Q: What does PBEsol give for tetragonal Co4Rh (space group I4/m) (+2% (001) biaxial strain)?
A: The atomic volume is 11.4 Å3/atom.

Task: estimate the PBEsol+D3(BJ) result for tetragonal Cu2Bi2O2SSe (space group P4mm) (+1.2% [001] uniaxial strain).
Answer: atomic volume 15.7 Å3/atom

Task: estimate the r²SCAN+D3(BJ) result for monoclinic stannane (space group C2/c) (at 3 GPa).
Answer: atomic volume 11.4 Å3/atom

Task: estimate the optB88-vdW result for cubic Ti3SnH (space group Pm-3m).
Answer: atomic volume 14.6 Å3/atom

Task: estimate the r²SCAN result for tetragonal ordered AlAs0.5Sb0.5 (space group P-4m2) (-2.4% (001) biaxial strain).
Answer: atomic volume 25.4 Å3/atom

Task: estimate the HSE06 result for monoclinic Be2Ge2P3Bi (space group C2).
Answer: atomic volume 19.5 Å3/atom

Q: What does HISS give for tetragonal LaRh2NiB (space group P4/mmm)?
A: The atomic volume is 14.6 Å3/atom.

Task: estimate the r²SCAN+rVV10 result for orthorhombic RuNO2F6 (space group Cmmm).
Answer: atomic volume 12.4 Å3/atom

Task: estimate the MS0 result for cubic KAg2AlF6 (space group Fm-3m).
Answer: atomic volume 15.0 Å3/atom

Task: estimate the PET-OMAD-S (machine-learned potential) result for orthorhombic ZrSi3C4 (space group Amm2).
Answer: atomic volume 11.8 Å3/atom

Q: What does rVV10 give for α-Bi2SeO5 (space group Aem2) (+3% biaxial strain in the (001) plane)?
A: The atomic volume is 17.1 Å3/atom.
Measurements on unstrained Bi2SeO5 (Aem2) find a volume of 15.91 Å³/atom (293 K, diffraction).

Q: What does vdW-DF3-opt2 give for rhombohedral BaGeF (space group R-3m)?
A: The atomic volume is 23.9 Å3/atom.

Task: estimate the PBEsol+D3 result for rhombohedral KMg4As3 (space group R-3m).
Answer: atomic volume 24.5 Å3/atom

Task: estimate the PET-OMat-S (machine-learned potential) result for CrB-type YGe.
Answer: atomic volume 23.0 Å3/atom

Q: What does r²SCAN+rVV10 give for monoclinic ordered WTe0.25Se1.75 (space group Cm)?
A: The atomic volume is 21.3 Å3/atom.

Task: estimate the HSE06 result for orthorhombic SrPd2Pt2Ag (space group Imm2).
Answer: atomic volume 18.5 Å3/atom

Q: What does r²SCAN give for tetragonal Pd4AgAl5 (space group P4/mmm)?
A: The atomic volume is 14.6 Å3/atom.

Task: estimate the r²SCAN result for Na2TlInBr4 (space group P2/m).
Answer: atomic volume 31.3 Å3/atom

Q: What does MS-B86bl give for tetragonal ordered Hf0.5Zr1.5Pd (space group P4mm) (at 4 GPa)?
A: The atomic volume is 19.2 Å3/atom.

Task: estimate the optB88-vdW result for rhombohedral Cu3TaS3Te (space group R3m).
Answer: atomic volume 22.5 Å3/atom

Task: estimate the CHGNet 0.3.0 (machine-learned potential) result for orthorhombic Ba2MgInZn2Ga4 (space group C222) (-1% (001) biaxial strain).
Answer: atomic volume 24.4 Å3/atom

Q: What does GFN1-xTB (tight binding) give for B3N2P (space group I-4m2) (at 6 GPa)?
A: The atomic volume is 7.6 Å3/atom.

Q: What does HISS+SOC give for cubic lead(II) oxide (space group Fm-3m)?
A: The atomic volume is 17.3 Å3/atom.
Experimentally, PbO (P4/nmm) has a volume of 19.67 Å³/atom (182 K, diffraction).

Task: estimate the SevenNet-0 (machine-learned potential) result for 2H-ScCuO2 (space group P63/mmc) (-2% uniaxial strain along [1-100]).
Answer: atomic volume 12.9 Å3/atom
When unstrained ScCuO2 (P63/mmc) is measured, the volume is 12.78 Å³/atom (11 K, diffraction).

Task: estimate the vdW-DF3-opt1 result for cubic beryllium oxide (space group F-43m) (at 8 GPa).
Answer: atomic volume 6.6 Å3/atom
In the lab, BeO (P63mc) at ambient pressure shows a volume of 6.90 Å³/atom (diffraction).

Q: What does HSE06 give for rhombohedral CaBi2SnO6 (space group R3) (+0.5% [11-20] uniaxial strain)?
A: The atomic volume is 15.1 Å3/atom.

Q: What does HSE06 give for CaPdCu4 (space group F-43m)?
A: The atomic volume is 15.0 Å3/atom.

Task: estimate the r²SCAN result for rhombohedral In5Ga2P5As2 (space group R3m) (-0.75% (0001) biaxial strain).
Answer: atomic volume 24.6 Å3/atom

Task: estimate the r²SCAN result for HfTaPt10 (space group C2/m).
Answer: atomic volume 15.7 Å3/atom

Task: estimate the LDA result for orthorhombic ScNiAl2 (space group Cmcm).
Answer: atomic volume 15.2 Å3/atom

Q: What does LDA give for orthorhombic Cu2As (space group Immm)?
A: The atomic volume is 13.8 Å3/atom.
In the lab, Cu2As (P4/nmm) shows a volume of 14.21 Å³/atom (diffraction).

Task: estimate the PET-OMat-S (machine-learned potential) result for BaTiF6 (space group R-3m).
Answer: atomic volume 15.0 Å3/atom